Computed values

We ran Vashishta (force field) on zinc blende indium(III) phosphide (No. 216) (P = 4 GPa) and found that its volume is 24 Å³/atom. In experiments on InP (F-43m) at ambient pressure, the volume is 25.03 Å³/atom (diffraction).
When wurtzite cadmium(II) selenide is calculated with PBEsol, the volume is 28 Å³/atom. As measured, it has a volume of 28.05 Å³/atom (diffraction).
We ran PET-OMAD-S+D3(BJ) (machine-learned potential) on cubic zinc(II) sulfide (P = 3 GPa) and found that its volume is 18 Å³/atom. In the lab, ZnS (F-43m) at ambient pressure shows a volume of 19.84 Å³/atom (diffraction).
We ran PET-OMat-S (machine-learned potential) on thallium hydride (TlH3) (No. 221) and found that its volume is 15 Å³/atom.
When NiAs-type zirconium monotelluride is calculated with vdW-DF-cx, the volume is 24 Å³/atom. In experiments on it, the volume is 22.49 Å³/atom (diffraction).
We ran MACE-MPA-0+D3(BJ) (machine-learned potential) on orthorhombic silicon(IV) sulfide ((100) in-plane biaxial strain of +2.4%) and found that its volume is 25 Å³/atom. In the lab, unstrained SiS2 (Ibam) shows a volume of 24.65 Å³/atom (diffraction).
When ordered BeTe0.5S0.5 (No. 115) is calculated with LDA, the volume is 17 Å³/atom.
When gray tin (elemental tin) ((001) in-plane biaxial strain of +1.5%) is calculated with PBE, the volume is 37 Å³/atom. As measured, unstrained Sn (Fd-3m) has a volume of 34.19 Å³/atom (diffraction).
We ran CHGNet 0.3.0 (machine-learned potential) on potassium metal (K) (No. 229) and found that its volume is 72 Å³/atom. In the lab, it shows a volume of 71.77 Å³/atom (66 K, diffraction).
When ordered Sn0.5Si0.5O2 (No. 82) (-1.2% [001] uniaxial strain) is calculated with PBEsol, the volume is 18 Å³/atom.
When yttrium hypocarbide (Y2C) (No. 166) ((0001) in-plane biaxial strain of -1%) is calculated with PET-MAD-S 1.6 (machine-learned potential), the volume is 23 Å³/atom. Experiment gives unstrained Y2C (R-3m) a volume of 22.71 Å³/atom (diffraction).
When ordered Cd0.5Zn0.5S (No. 115) is calculated with PET-OMAD-S (machine-learned potential), the volume is 22 Å³/atom.
We ran PET-OMAD-S (machine-learned potential) on MgZn2Se2Te (No. 156) and found that its volume is 26 Å³/atom.
We ran PBE on FeSi-type PtAl (P = 1.5 GPa) and found that its volume is 15 Å³/atom.
When rock salt caesium bromide (No. 225) is calculated with PET-OMAD-S (machine-learned potential), the volume is 46 Å³/atom.
When WMoCSi (No. 156) is calculated with PET-MAD-S 1.6 (machine-learned potential), the volume is 12 Å³/atom.
We ran PET-OMAD-S (machine-learned potential) on disodium oxide (Na2O) (No. 225) (P = 10 GPa) and found that its volume is 12 Å³/atom. Experiment gives Na2O (Fm-3m) at ambient pressure a volume of 14.25 Å³/atom (diffraction).
We ran PET-OMat-S (machine-learned potential) on potassium lanthanum sulfide (KLaS2) (No. 166) (P = 1.5 GPa) and found that its volume is 28 Å³/atom. When KLaS2 (R-3m) at ambient pressure is measured, the volume is 28.79 Å³/atom (300 K, diffraction).
We ran PBEsol on BeSSe4 (I-4) and found that its volume is 21 Å³/atom.
We ran Stillinger-Weber (force field) on Cd4SeTe3 (P-4m2) and found that its volume is 32 Å³/atom.
We ran SevenNet-l3i5 (machine-learned potential) on tungsten vanadium nitride (WVN) (No. 160) and found that its volume is 11 Å³/atom.
When β-trilithium antimonide (+0.5% [111] uniaxial strain) is calculated with PBEsol, the volume is 17 Å³/atom. Experimentally, unstrained Li3Sb (Fm-3m) has a volume of 17.75 Å³/atom (diffraction).
We ran LDA on rock salt strontium sulphide and found that its volume is 26 Å³/atom. When it is measured, the volume is 27.27 Å³/atom (diffraction).
We ran PBEsol on zirconium monosulfide (ZrS) (No. 129) and found that its volume is 17 Å³/atom. Experimentally, it has a volume of 19.88 Å³/atom (diffraction).